Computed values

## trigonal BNTe3 (P321, #150)
HSE06 hybrid DFT results
theoretical lowest direct bandgap: 0.64 eV

## PbAs2Te4 (P21/m)
HSE06 hybrid DFT results
theoretical lowest direct bandgap: 0.94 eV

## orthorhombic LiBa2UO4N (Cmme, #67)
HSE06 hybrid DFT results
theoretical lowest direct bandgap: 2.82 eV

## monoclinic K2MoO2F4 (Cm, #8)
HSE06 hybrid DFT results
theoretical lowest direct bandgap: 5.17 eV

## monoclinic Tl4ZrTi2O8 (C2/m, #12)
r2SCANh results
theoretical lowest direct bandgap: 3.11 eV
theoretical band gap in the presence of spin-orbit coupling: 3.05 eV
density: 6.51 g cm⁻³
ΔE vs. competing phases: 76 meV atom⁻¹

## orthorhombic NaMg2Br5 (Cmcm, #63)
HSE06 hybrid DFT results
theoretical lowest direct bandgap: 4.60 eV
theoretical band gap in the presence of spin-orbit coupling: 4.54 eV
density: 3.26 g cm⁻³
ΔE vs. competing phases: 81 meV atom⁻¹

## Pb2PoTe (R-3m)
HSE06 hybrid DFT results
theoretical lowest direct bandgap: 0.89 eV

## wurtzite BeTe
HSE06 hybrid DFT results
theoretical lowest direct bandgap: 3.51 eV
observed: BeTe (F-43m): smallest direct gap = 4.2 eV

## orthorhombic La3IrO7 (Cmcm, #63)
HSE06 hybrid DFT results
theoretical lowest direct bandgap: 1.38 eV

## GeRe2O6 (P-31m)
r2SCAN meta-GGA results
theoretical lowest direct bandgap: 0.71 eV

## tetragonal Zn2AuInTe4 (I-42m, #121)
HSE06 hybrid DFT results
theoretical lowest direct bandgap: 1.01 eV

## rhombohedral ZnZrO3 (R-3c, #167)
HSE06 hybrid DFT results
theoretical lowest direct bandgap: 5.43 eV

## CaBiAlTiO6 (Pc)
r2SCANh results
theoretical lowest direct bandgap: 3.77 eV
theoretical band gap in the presence of spin-orbit coupling: 3.16 eV
density: 6.40 g cm⁻³
ΔE vs. competing phases: 44 meV atom⁻¹

## monoclinic C8H10BN (P21, #4)
HSE06 hybrid DFT results
theoretical lowest direct bandgap: 2.14 eV

## trigonal ZnWN2 (P3m1, #156)
HSE06 hybrid DFT results
theoretical lowest direct bandgap: 1.95 eV
density: 10.99 g cm⁻³
ΔE vs. competing phases: 9 meV atom⁻¹

## rhombohedral CaCu2SnGeTe4 (R3m, #160)
HSE06 hybrid DFT results
theoretical lowest direct bandgap: 0.95 eV

## orthorhombic Pd3Pt5Se8 (Pmmm, #47)
HSE06 hybrid DFT results
theoretical lowest direct bandgap: 0.74 eV
theoretical band gap in the presence of spin-orbit coupling: 0.36 eV
density: 9.22 g cm⁻³
ΔE vs. competing phases: 5 meV atom⁻¹

## tetragonal AgInS2 (P-4m2, #115)
r2SCAN+rVV10 results
theoretical lowest direct bandgap: 0.62 eV
observed: AgInS2 (chalcopyrite, I-42d): band gap = 1.87 eV (direct)

## CsInSi7Te12 (P1)
HSE06 hybrid DFT results
theoretical lowest direct bandgap: 2.52 eV
theoretical band gap in the presence of spin-orbit coupling: 2.31 eV
density: 3.32 g cm⁻³
ΔE vs. competing phases: 31 meV atom⁻¹

## monoclinic ZrNF (P21/c, #14)
HSE06 hybrid DFT results
theoretical lowest direct bandgap: 3.75 eV

## hexagonal LaHS (P63/mmc, #194)
HSE06 hybrid DFT results
theoretical lowest direct bandgap: 3.15 eV

## trigonal NaGa4N4H (P3m1, #156)
HSE06 hybrid DFT results
theoretical lowest direct bandgap: 2.34 eV
density: 5.13 g cm⁻³
ΔE vs. competing phases: 38 meV atom⁻¹

## tetragonal BeTaNF4 (P4/nmm, #129)
r2SCANh results
theoretical lowest direct bandgap: 3.08 eV
theoretical band gap in the presence of spin-orbit coupling: 3.03 eV
density: 5.38 g cm⁻³
ΔE vs. competing phases: 209 meV atom⁻¹

## monoclinic Lu2Si2O7 (P21/c, #14)
HSE06 hybrid DFT results
theoretical lowest direct bandgap: 6.71 eV
observed: Lu2Si2O7 (C2/m): optical gap = 7.15 eV (10 K, exciton peak in synchrotron VUV luminescence excitation)